## C₃SiV₄ [P6₃/mmc]
r²SCAN results
c33: 416.6 GPa
c44: 194.1 GPa
ν_H: 0.242
longitudinal sound velocity v_l (polycrystalline): 9.182 km/s
S-wave velocity of the polycrystalline material: 5.359 km/s
Debye characteristic temperature from elastic data: 819.5 K

## 1T-SnSe2 [P-3m1]
DFT-LDA results
c33: 30.54 GPa
c44: 11.51 GPa
ν_H: 0.268

## BGaP₂ [R3m]
PBEsol+D3(BJ) results
c33: 296.6 GPa
c44: 69.86 GPa
ν_H: 0.224
empirical-model Hv: 11.84 GPa
longitudinal sound velocity v_l (polycrystalline): 7.609 km/s
S-wave velocity of the polycrystalline material: 4.540 km/s

## wurtzite MgO [P6₃mc]
GGA-PBEsol results
c33: 105.1 GPa
c44: 61.55 GPa
ν_H: 0.339
longitudinal sound velocity v_l (polycrystalline): 7.716 km/s
S-wave velocity of the polycrystalline material: 3.811 km/s
Debye characteristic temperature from elastic data: 559.0 K
experimental value: MgO (Fm-3m): Debye temperature 946 K (limit as T approaches 0 K); MgO (periclase, Fm-3m): transverse speed of sound 6.01 km/s (298 K, isotropic average from elastic moduli); MgO (rock salt, Fm-3m): Poisson's ratio 0.183 (300 K, Hill average from single-crystal constants, ultrasonic pulse), longitudinal speed of sound 9.7 km/s (polycrystal)

## CdGaO₈Sc₃Zn [R3m]
r2SCAN+D3(BJ) results
c33: 263.0 GPa
c44: 53.88 GPa
ν_H: 0.331
longitudinal sound velocity v_l (polycrystalline): 7.049 km/s
S-wave velocity of the polycrystalline material: 3.545 km/s
Debye characteristic temperature from elastic data: 517.7 K

## wurtzite GaN [P63mc]
GGA-PBE results
c33: 353.5 GPa
c44: 88.92 GPa
ν_H: 0.249
empirical-model Hv: 15.65 GPa
longitudinal sound velocity v_l (polycrystalline): 7.247 km/s
S-wave velocity of the polycrystalline material: 4.188 km/s
experimental value: C33 398 GPa (single crystal, 300 K), C44 105 GPa (wurtzite), Poisson's ratio 0.18 (single crystal, 298 K), microindentation hardness 12 GPa (300 K), longitudinal speed of sound 8 km/s (wurtzite), transverse speed of sound 4.444 km/s (single crystal, average of measured single-crystal elastic constants)

## Cs₂NbO₆Ta [P4/mmm]
r²SCAN results
c33: 364.9 GPa
c44: 123.3 GPa
ν_H: 0.224
longitudinal sound velocity v_l (polycrystalline): 6.874 km/s
S-wave velocity of the polycrystalline material: 4.097 km/s
Debye characteristic temperature from elastic data: 561.1 K

## AlAsIn₂P₂ [I4̄m2]
GGA-PBEsol results
c33: 95.26 GPa
c44: 43.39 GPa
ν_H: 0.291
empirical-model Hv: 5.044 GPa
longitudinal sound velocity v_l (polycrystalline): 5.047 km/s
S-wave velocity of the polycrystalline material: 2.738 km/s

## S₃SeWZr [P3m1]
GFN1-xTB (tight binding) results
remark: doubtful: it relaxed to a cell whose proportions differ from the given one's by over 8%
c33: 76.95 GPa
c44: 8.19 GPa
ν_H: 0.318

## S [P3221]
AM05 results
remark: doubtful: it relaxed to a cell whose proportions differ from the given one's by over 8%
c33: 100.2 GPa
c44: 2.31 GPa
ν_H: 0.230
experimental value: S (amorphous, glassy): Poisson's ratio 0.379 (273 K)

## hexagonal CdS
GGA-PBE results
c33: 87.25 GPa
c44: 15.22 GPa
ν_H: 0.354
longitudinal sound velocity v_l (polycrystalline): 4.088 km/s
S-wave velocity of the polycrystalline material: 1.944 km/s
Debye characteristic temperature from elastic data: 220.0 K
experimental value: C33 93.8 GPa (wurtzite, 300 K), C44 15.3 GPa (greenockite, single crystal, 298 K, constant electric field), Poisson's ratio 0.364 (isotropic average of measured elastic constants), longitudinal speed of sound 4.5 km/s (single crystal, 300 K, piezoelectrically active mode), transverse speed of sound 1.84 km/s (wurtzite), Debye temperature 219 K (wurtzite, 0 K)

## InN₈Sc₅Y₂ [P4/mmm]
r²SCAN results
c33: 367.6 GPa
c44: 146.4 GPa
ν_H: 0.212
longitudinal sound velocity v_l (polycrystalline): 8.495 km/s
S-wave velocity of the polycrystalline material: 5.133 km/s
Debye characteristic temperature from elastic data: 729.3 K